DFT results

Q: What does HSE06 give for monoclinic NaOH (P21/m) (+3% uniaxial strain along [010], other dimensions held)?
A: The calculated band gap is 4.73 eV.

Q: What does GFN1-xTB (tight binding) give for a two-dimensional structure of ZrS₂ (-0.75% equibiaxial in-plane strain) (remark: without LO-TO splitting)?
A: The maximum zone-center phonon frequency (no LO-TO splitting) is 290 cm^-1.

Task: estimate the PBEsol result for cubic CaTiO₃ (Pm-3m).
Answer: average electron effective mass 0.53 m0

Q: What does PBE give for KCu2NbSe4 (Ama2)?
A: The volume per atom is 27.1 Å3/atom.
Experimentally, KCu2NbSe4 (Ama2) has a volume of 25.42 Å³/atom (diffraction).

Task: estimate the PBE result for tetragonal HfSnS₄ (P-4m2) (at a pressure of 1.5 GPa).
Answer: DOS within ~0.2 eV of EF 0.111 states/eV per atom

Task: estimate the PBEsol result for hexagonal VMo₂C₃ (P-6m2) (remark: doubtful: it includes the strain energy of another functional's geometry).
Answer: E_form -0.20 eV atom⁻¹

Q: What does WC give for monoclinic SnGe₃Se₄ (C2/m) (+1% (001) biaxial strain, out-of-plane dimension fixed)?
A: The E_strain is 2.239 meV atom⁻¹ and the mean biaxial stress (tension positive) is 1.506 GPa.

Task: estimate the HSE06 result for a two-dimensional structure of TiSeTe (remark: doubtful).
Answer: CBM depth below vacuum 4.87 eV

Task: estimate the PBE result for rhombohedral FeZn₂Al₃ (R-3c).
Answer: net magnetic moment μ 0.08 μ_B/atom

Task: estimate the PBE result for orthorhombic HfZr (Cmmm).
Answer: E_form 0.10 eV atom⁻¹

Q: What does PET-MAD-S 1.6 (machine-learned potential) give for trigonal In₃Ga₃N₄As₂ (P3m1) (ε_[0001] = +0.75%, uniaxial)?
A: The volume per atom is 16.9 Å3/atom.

Q: What does r²SCAN+D3(BJ) give for tetragonal AgScO₂ (P4/mmm)?
A: The ρ is 5.530 g/cm3, the avg. NN distance rNN is 2.166 Å, the lattice constant a is 4.014 Å, the unit-cell edge length c is 3.445 Å and the mean bond length between the Sc site and its 4 nearest neighbours is 2.007 Å.

Task: estimate the SevenNet-0 (machine-learned potential) result for cubic KCuIn (F-43m).
Answer: lowest zone-centre optic mode frequency (negative when imaginary) 56.60 cm^-1

Q: What does PET-OMAD-S+D3(BJ) (machine-learned potential) give for trigonal Al₄Se₃S (P3m1)?
A: The volume per atom is 22.6 Å3/atom.

Task: estimate the PW91 result for TiN (ε_[001] = +1%, uniaxial) (remark: without LO-TO splitting).
Answer: maximum zone-center phonon frequency (no LO-TO splitting) 509 cm^-1

Task: estimate the PET-OMAD-S (machine-learned potential) result for TaP (P-6m2).
Answer: volume per atom 15.5 Å3/atom

Q: What does PBEsol give for orthorhombic FeNiB (Ima2) (at a pressure of 4 GPa)?
A: The lattice constant a is 4.172 Å, the unit cell dimension b is 4.977 Å, the unit-cell edge length c is 4.950 Å, the ρ is 8.100 g/cm3, the avg. NN distance rNN is 2.107 Å and the d_min(B–first shell) is 2.086 Å.

Q: What does PBE give for tetragonal AuBiZr₂O₆ (P4/mmm) (at a pressure of 3 GPa)?
A: The volume per atom is 13.8 Å3/atom.

Task: estimate the PBE result for tetragonal Cs₂LiAsI₆ (P4/mmm) (+2% biaxial strain parallel to (001)).
Answer: DOS within ~0.2 eV of EF 0.393 states/eV per atom, E_strain 3.602 meV atom⁻¹ and mean biaxial stress (tension positive) 0.587 GPa

Task: estimate the r²SCAN result for monoclinic Mn₂CrO₄ (C2/c).
Answer: net magnetic moment μ 0.29 μ_B/atom
When Mn2CrO4 (spinel) is measured, the saturation moment per atom is 0.154 μB.

Task: estimate the GW (G₀W₀@PBE) result for half-Heusler TiPtSn (+3% biaxial strain parallel to (001)).
Answer: calculated band gap 0.83 eV

Q: What does PBEsol give for tetragonal SrMg₂N₂ (P4mm) (ε_[100] = -1.5%, uniaxial)?
A: The average electron effective mass is 0.23 m0.

Q: What does WC give for trigonal Hf₃TaFe₈ (P3m1)?
A: The net magnetic moment μ is 0.94 μ_B/atom.

Q: What does LDA give for O3-NaTiO₂ (same cell size and shape as CuTiO₂)?
A: The DOS within ~0.2 eV of EF is 0.599 states/eV per atom and the average electron speed at the Fermi level is 2.511 10⁵ m/s.